{"compound": "monoclinic ordered Sn0.75Ge0.25O", "space_group": "C2/m, #12", "system": "at a pressure of 3 GPa", "method": "rev-vdW-DF2", "electron band mass [m0]": 0.33}
{"compound": "trigonal HfZrNbN3", "space_group": "P3m1, #156", "method": "PBE+D3(BJ)-ATM+SOC", "calculated band-gap energy [eV]": 0.0}
{"compound": "rhombohedral perovskite cesium trichlorogermanate", "system": "(0001) biaxial strain, ε = -0.75%", "method": "HSE06@PBE", "calculated E_g (direct) [eV]": 2.722}
{"compound": "tetragonal ordered PbZr0.5Ti0.5O3", "space_group": "P4mm, #99", "method": "PET-OMAD-S+D3(BJ) (machine-learned potential)", "average volume per atom [A^3/atom]": 13}
{"compound": "thiospinel cobalt(II,III) sulfide", "system": "uniaxial strain ε = -1.5% along [001]", "experimental value": "unstrained Co3S4 (Fd-3m): volume 14.84 Å³/atom (diffraction)", "method": "GGA-PBEsol", "average volume per atom [A^3/atom]": 14}
{"compound": "cubic MnRh", "space_group": "Pm-3m, #221", "method": "optB88-vdW", "bulk modulus [GPa]": 187}
{"compound": "tetragonal Pb2HfNbO6", "space_group": "P4/mmm, #123", "method": "SevenNet-0 (machine-learned potential)", "average volume per atom [A^3/atom]": 14}
{"compound": "monoclinic CoNiGeSi", "space_group": "P2_1, #4", "system": "(001) biaxial strain, ε = +2%", "method": "GGA-PBE", "average volume per atom [A^3/atom]": 12}
{"compound": "orthorhombic ordered Zr0.25Ti0.75O2", "space_group": "C222, #21", "system": "+2.4% shear, axes [100] and [010]", "method": "HSE", "remark": "doubtful: the cells may differ in a second way, such as a distortion that only some of them made, so their differences needn't come from the stated change", "calculated band-gap energy [eV]": 3.8}
{"compound": "tetragonal sodium orthothiostannate", "space_group": "P-42_1c, #114", "method": "PBEsol+D3(BJ)", "harmonic average of the effective mass of holes over crystal directions [m0]": 1.024}
{"compound": "rhombohedral PtCu2Al", "space_group": "R-3m, #166", "method": "EAM (force field)", "elastic modulus C11 [GPa]": 195.0, "elastic modulus C12 [GPa]": 105.6, "elastic modulus C13 [GPa]": 78.18, "elastic modulus C33 [GPa]": 230.5, "elastic modulus C44 [GPa]": 19.91}
{"compound": "orthorhombic HfTi2SiO8", "space_group": "Pmm2, #25", "method": "GGA-PBEsol", "electron band mass [m0]": 0.78}
{"compound": "triclinic TlKAs2F12", "space_group": "P-1, #2", "method": "AM05", "calculated band-gap energy [eV]": 4.7}
{"compound": "trigonal Ga3Al3As5Sb", "space_group": "P3m1, #156", "system": "(0001) biaxial strain, ε = +2%", "method": "r²SCAN", "average volume per atom [A^3/atom]": 25}
{"compound": "Hf2SSe3", "space_group": "P-3m1", "system": "P-3m1 order with 12% unlike pairs", "method": "LDA", "remark": "doubtful: it includes the strain energy of another functional's geometry", "ΔE vs. P3m1 order [meV atom⁻¹]": 2.586}
{"compound": "rhombohedral ordered YSc0.5In0.5N2", "space_group": "R-3m, #166", "method": "GGA-PBE", "average volume per atom [A^3/atom]": 14}
{"compound": "trigonal Nb5TiC3B3", "space_group": "P3m1, #156", "system": "at a pressure of 7.5 GPa", "method": "SCAN", "DOS near E_F (about ±0.4 eV) [states/eV per atom]": 0.329}
{"compound": "tetragonal Nb3Mo3C4", "space_group": "P4mm, #99", "system": "(001) biaxial strain, ε = +0.8%", "method": "MACE-MPA-0 (machine-learned potential)", "average volume per atom [A^3/atom]": 12}
{"compound": "trigonal ZrSSe", "space_group": "P3m1, #156", "method": "optB88-vdW", "calculated E_g (direct) [eV]": 1.244}
{"compound": "tetragonal LaBiGa2O6", "space_group": "I-42m, #121", "method": "GGA-PBE", "average volume per atom [A^3/atom]": 12}
{"compound": "orthorhombic ordered In0.2Ga0.2Al0.6P", "space_group": "Imm2, #44", "system": "(010) biaxial strain, ε = -2.4%", "method": "GGA-PBEsol", "calculated E_g (direct) [eV]": 1.043}
{"compound": "Nb6CN2", "space_group": "P-31m", "system": "P-31m order with 67% unlike pairs", "method": "MACE-MPA-0 (machine-learned potential)", "ΔE vs. P312 order [meV atom⁻¹]": 14.10}
{"compound": "monoclinic Cs2FeGaS4", "space_group": "C2, #5", "system": "(001) biaxial strain, ε = +1.5%", "method": "r²SCAN", "largest on-site spin moment [μ_B]": 3.629}
{"compound": "tetragonal CsPb2Br5", "space_group": "I4/mcm, #140", "method": "GGA-PBE", "electron band mass [m0]": 0.45}
{"compound": "tetragonal HfCoVSi2", "space_group": "I-4m2, #119", "system": "at the lattice parameters of HfCoNiSi2", "method": "LDA", "DOS at the Fermi level [states/eV per atom]": 0.879, "spin polarization near E_F [%]": -7.12, "largest on-site spin moment [μ_B]": 0.568}
{"compound": "monoclinic TaNbCN", "space_group": "Pm, #6", "system": "+3% uniaxial deformation along [100], cell otherwise fixed", "method": "LAK", "DOS near E_F (about ±0.2 eV) [states/eV per atom]": 0.474}
{"compound": "wurtzite boron nitride", "system": "(0001) biaxial strain, ε = -0.75%", "experimental value": "unstrained BN (F-43m): volume 5.91 Å³/atom (diffraction)", "method": "PBE+D3(BJ)", "average volume per atom [A^3/atom]": 6}
{"compound": "trigonal Ga5AlN5P", "space_group": "P3m1, #156", "system": "+2.25% shear, axes [1-100] and [11-20]", "method": "MACE-MPA-0 (machine-learned potential)", "energy difference ΔE with respect to the unstrained lattice [meV atom⁻¹]": 1.503, "shear stress σ_s [GPa]": 1.683}
{"compound": "CrF2", "space_group": "P21/c", "experimental value": "volume 12.96 Å³/atom (diffraction)", "method": "r2SCAN+rVV10", "average volume per atom [A^3/atom]": 13}
{"compound": "tetragonal ScNi2Si2", "space_group": "I4/mmm, #139", "method": "PET-OMAD-S (machine-learned potential)", "average volume per atom [A^3/atom]": 14}
{"compound": "body-centered cubic vanadium metal", "experimental value": "volume 13.86 Å³/atom (diffraction)", "method": "GGA-PBEsol", "average volume per atom [A^3/atom]": 13}
{"compound": "BiCl3", "system": "sheet", "method": "GGA-PBE", "calculated band-gap energy [eV]": 3.3}